First-principles data

Calculations on the Ir-Al compound IrAl2 (P4/mmm) with DFT (r2SCAN) yield a ρ0λ within the basal plane of 10.67 10⁻¹⁶ Ω m² and a ρλ product along [001] of 15.92 10⁻¹⁶ Ω m².
Calculations on the Ir-Rh-Pt compound Ir2RhPt (I4/mmm) with SevenNet-l3i5 (machine-learned potential) yield a formation energy of 0.01 eV per atom.
Calculations on RhCuAl2 (P3m1) (on the lattice of AgCuAl2) with DFT (r2SCAN) yield an average Fermi velocity of 5.693 10⁵ m/s, a direction-averaged Drude plasma frequency of 6.403 eV, an intraband plasma frequency ωp (E ∥ ab) of 6.369 eV, a Drude ħω_p (c-axis component) of 6.471 eV, a ρ × λ (directional average) of 8.637 10⁻¹⁶ Ω m² and a ρ0λ within the basal plane of 8.233 10⁻¹⁶ Ω m².
Calculations on the Hf-Ni compound HfNi2 (Fd-3m) (same cell size and shape as HfW2) with DFT-PBEsol yield a calculated energy band gap of 0.00 eV.
Calculations on nickel disilicide (NiSi2) (Fm-3m) (under 2 GPa pressure) with DFT-PBEsol yield a minimum optical phonon frequency ω_min at the Γ point (imaginary modes negative) of 317.7 cm^-1, a total EPC strength λ of 0.266 and an average distance an electron travels between collisions at 300 K of 13.70 nm.
Calculations on zinc-blende GaAs (F-43m) (+3% uniaxial strain along [001]) with GLLB-SC yield a calculated minimum direct energy gap of 0.634 eV. In the lab, unstrained GaAs (sphalerite, F-43m) shows a band gap of 1.43 eV (at Γ).
With DFT-PBEsol, we obtain for potassium scandium telluride (KScTe2) (R-3m) a ρ_calc of 4.486 g/cm³, a nearest-neighbor distance averaged over all atoms of 3.058 Å, a unit cell dimension a of 4.238 Å, a c of 24.22 Å and a ⟨d⟩ from the Sc site to its 6 NNs of 2.929 Å.
Calculations on Ga2AlBN4 (P-42m) (+2.25% (001) biaxial strain, out-of-plane dimension fixed) with rev-vdW-DF2 yield a total energy per atom referenced to zero strain of 13.85 meV/atom and an average of the two in-plane principal stresses (tension taken as positive) of 10.27 GPa.
Calculations on the Li-Mg-Pb compound Li2MgPb (Fm-3m) with PET-OMAD-S (machine-learned potential) yield a mean atomic volume of 19.1 Å³ per atom. When it is measured, the volume is 19.49 Å³/atom (diffraction).
Calculations on rutile tin dioxide (ε_biax = +0.75% in the (001) plane) with TPSS yield a mean atomic volume of 12.5 Å³ per atom. In the lab, unstrained SnO2 (P42/mnm) shows a volume of 11.91 Å³/atom (diffraction).
Calculations on B2 RuZr (Pm-3m) with DFT-PBE yield a density of states N(E) averaged over approximately EF ± 0.2 eV of 0.324 states/eV per atom and an average Fermi velocity of 6.484 10⁵ m/s.
Calculations on half-Heusler LiAlGe with SCAN yield a calculated energy band gap of 0.19 eV.